Calculated properties

DFT-LDA run on WMoO₆, two-dimensional crystal (remark: doubtful) finished: ionization potential (IP) = 9.14 eV
PBE+D3(BJ) run on InGa₃Te₄ in P3m1 (remark: doubtful: the gap is so narrow that the bands may be inverted) finished: electron effective mass m* = 0.36 mₑ
r2SCAN+rVV10 run on SnGeSi2O8 in C2, -0.8% uniaxial strain along [100] finished: hole effective mass (harmonic mean over directions) = 2.974 mₑ, E(ε) − E(0) = 0.170 meV/atom, tension-positive uniaxial stress = -0.219 GPa
r2SCAN meta-GGA run on Ruddlesden–Popper Sr₂FeO₃F, FM ordering (remark: doubtful) finished: D(E) averaged from about 0.4 eV below to about 0.4 eV above EF = 0.141 states/eV per atom, spin polarization near the Fermi level = -52.92 %
PET-OMat-S (machine-learned potential) run on Li₂TaNbS₆ in R3, under biaxial strain of +2% in the (0001) plane finished: mean atomic volume = 20.2 Å³/atom
EAM (force field) run on L12 AuCu₃ in Pm3̄m (remark: without LO-TO splitting) finished: top zone-centre optical mode = 223 1/cm
r2SCAN meta-GGA run on SnGeC₁₂ in R3m finished: D(E) averaged from about 0.4 eV below to about 0.4 eV above EF = 0.092 states/eV per atom
r2SCAN meta-GGA run on TaVN2 in P-6, at 1.5 GPa finished: D(E) averaged from about 0.4 eV below to about 0.4 eV above EF = 0.223 states/eV per atom
MACE-MPA-0 (machine-learned potential) run on Pb2SnSe2Te in Immm finished: formation energy per atom = -0.47 eV/atom
PET-OMAD-S (machine-learned potential) run on SnGeO4 in P321 finished: mean atomic volume = 20.4 Å³/atom
PBE+U run on Mn₂CO₄ in Fddd finished: net magnetization = 0.00 Bohr magnetons per atom
DFT-LDA run on Pb₂OBr₂ in Cmmm finished: theoretical Eg (direct) = 1.500 eV
GW (G₀W₀@PBE) run on YTaO4 in P-4m2 finished: theoretical Eg (direct) = 4.218 eV [measured: YTaO4 (C2/c): band gap 5.0 eV (transmittance)]
PET-OMAD-S (machine-learned potential) run on SrAg₂Al₂ in I4/mmm finished: minimum optical phonon frequency ω_min at the Γ point (imaginary modes negative) = 64.07 1/cm
DFT (PBEsol) run on SnGeSi₄N₈ in Pm, under biaxial strain of -1% in the (001) plane finished: theoretical E_gap = 2.87 eV
DFT (PBEsol) run on KSnS2 in R-3m, +3% uniaxial strain along [0001] finished: mean atomic volume = 25.1 Å³/atom [measured: unstrained KSnS2 (R-3m): volume 24.89 Å³/atom (diffraction)]
GFN1-xTB (tight binding) run on willemite-II trisilicon tetranitride in I4̄3d, under biaxial strain of +1% in the (001) plane finished: theoretical Eg (direct) = 4.751 eV [measured: unstrained Si3N4 (c (cubic), Fd-3m): band gap 4.8 eV]
r2SCAN meta-GGA run on In₂GaYN₄ in Pm, external pressure of 3 GPa finished: electron effective mass m* = 0.15 mₑ
PBE+D3(BJ) run on MoVS₃Se in P3m1, (0001) plane strained biaxially by -3.6%, remaining dimensions unchanged finished: theoretical E_gap = 0.00 eV
DFT (PBEsol) run on iodine(V) oxide in P2₁/c, under biaxial strain of -1.5% in the (010) plane finished: theoretical Eg (direct) = 2.723 eV
DFT-LDA run on NaZnHBr₂ in Pmmm finished: mean atomic volume = 18.7 Å³/atom
DFT (PBEsol) run on Co3Ni2Si10 in C2/m, -4.5% biaxial strain in the (001) plane finished: a = 11.37 Å, b-axis lattice constant = 5.083 Å, c-axis lattice parameter = 8.619 Å, D_calc = 5.299 g/cm3, nearest-neighbor distance averaged over all atoms = 2.247 Å, minimum first-shell coordination distance d_min of Co = 2.236 Å
HSE06 hybrid DFT run on wurtzite boron monophosphide finished: theoretical Eg (direct) = 3.668 eV [measured: BP (F-43m): smallest direct gap 4.25 eV (film, photo- and electroreflectance)]
LDA+SOC run on MoSnTe₄ in P3m1 (remark: doubtful: it includes the strain energy of another functional's geometry) finished: formation energy per atom = 0.07 eV/atom